With HSE, we obtain for a neutral Au vacancy in Nb2Ru2Au (space group P4/mbm) (30-atom cell) a density of states within about 0.4 eV of the Fermi level of 0.472 states/eV per atom.
With PET-OMat-S (machine-learned potential), we obtain for MnFe2Ni (space group P4mm) (remark: without LO-TO splitting) a top optical phonon of 267 cm-1.
Calculations on the (11$\bar{2}$0) surface of NaZr$_{2}$AsTe$_{2}$ (space group R$\bar{3}$m) (4.0 Å thick layer) with rMS-RPBEl yield an ionization energy of 4.0 eV.
With GGA-PBEsol, we obtain for the (110) surface of LaCu$_{2}$SnSb (space group P4/nmm) (8.8 Å thick layer) a density of states within about 0.2 eV of the Fermi level of 0.442 states/eV per atom.
With HSE, we obtain for the neutral Bi self-interstitial in In$_{10}$Sn$_{4}$Bi (space group I4/m) (30-atom host supercell) a density of states within about 0.4 eV of the Fermi level of 0.426 states/eV per atom.
Calculations on TaCr$_{2}$ (space group Fd$\bar{3}$m) with PBEsol+DMFT yield a largest lasting moment of a d shell in the paramagnet of 0.227 μB and a largest instantaneous moment of a d shell of 1.972 μB.
With MACE-MPA-0 (machine-learned potential), we obtain for Pd$_{3}$Te (space group I$\bar{4}$) an energy of formation of -0.2 eV/atom.
With r²SCAN+D3(BJ), we obtain for a two-dimensional structure of Sb$_{4}$S$_{2}$SeTe$_{3}$ (space group Cm) (3-layer-thick film) (remark: doubtful) a work function of 6.0 eV.
With DFT-LDA, we obtain for a neutral Al vacancy (site 3 of 4) in Ga$_{4}$Al$_{4}$AsSb$_{7}$ (space group P1) (relative to the pure elements, supercell of 32 atoms) (remark: doubtful: it includes the strain energy of another functional's geometry) a defect formation energy of 2.5 eV.
With BLYP, we obtain for Co$_{2}$Ag$_{2}$Cu$_{3}$ (space group Cm) a density of states within about 0.4 eV of the Fermi level of 0.717 states/eV per atom, a spin polarisation near the Fermi level of -57.19 % and a largest spin moment on one atom of 1.562 μB.
With AM05, we obtain for Ba substituting for K in KNaTa2O6 (space group Fm-3m) (1 in 4) a calculated widest gap near the Fermi level of 2.273 eV and a calculated gap between filled and empty levels of 0.000 eV.
With HSE, we obtain for the (10-10) surface of Zn3S2Se (space group P31m) (17.3 Å film) an ionization energy of 6.6 eV.
With DFT-LDA, we obtain for the (001) surface of Fe$_{6}$AlSi$_{5}$ (space group Immm) (17.5 Å thick layer) a work function of 5.1 eV.
With MS1, we obtain for a neutral Al vacancy in TaPd5Al (space group P4/mmm) (28-atom cell) a density of states within about 0.4 eV of the Fermi level of 0.227 states/eV per atom.
With r²SCAN-L, we obtain for Sn$_{2}$Si$_{6}$C$_{5}$Ge$_{3}$ (space group Pm) a density of states within about 0.4 eV of the Fermi level of 0.164 states/eV per atom.
With HSE, we obtain for AgCu (space group P4/nmm) (remark: doubtful: it includes the strain energy of another functional's geometry) an energy of formation of 0.0 eV/atom.
With optPBE-vdW, we obtain for Ag$_{2}$ZnIn$_{2}$S$_{5}$ (space group Cm) (remark: doubtful: it includes the strain energy of another functional's geometry) an energy of formation of -0.6 eV/atom.
Calculations on a (110) thin film of RhCo (~9 Å thick ({100} of the parent cubic lattice), outermost Co replaced by Ni) with HISS yield a net moment of 1.5 μB/atom.
With HSE, we obtain for Pb substituting for Tl (site 1 of 2) in KNaTl2Br4 (space group P2/m) (1 in 8) (remark: doubtful: it includes the strain energy of another functional's geometry) a substitution energy of 1.6 eV.
Calculations on HoCuS$_{2}$ (space group Pnma) with MACE-MPA-0 (machine-learned potential) (remark: not the ground state) yield a volume of 21 Å³/atom. In experiments on it, the volume is 20.76 Å³/atom (diffraction).
With GGA-PBEsol, we obtain for YZr2N3 (space group I4/mmm) a calculated band gap of 0.0 eV.
Calculations on the (10$\bar{1}$0) surface of MoVC$_{2}$ (space group P$\bar{3}$m1) (5.0 Å thick layer) with DFT-LDA yield a surface energy of 2.4 J/m2.
Calculations on Rb2TeCl4I2 (space group I4/m) with GGA-PBEsol yield an elastic Debye temperature of 113.2 K.
With MS-B86bl, we obtain for the (110) surface of AgInSn$_{2}$ (space group P4/mmm) (7.0 Å thick layer) a density of states within about 0.2 eV of the Fermi level of 0.357 states/eV per atom.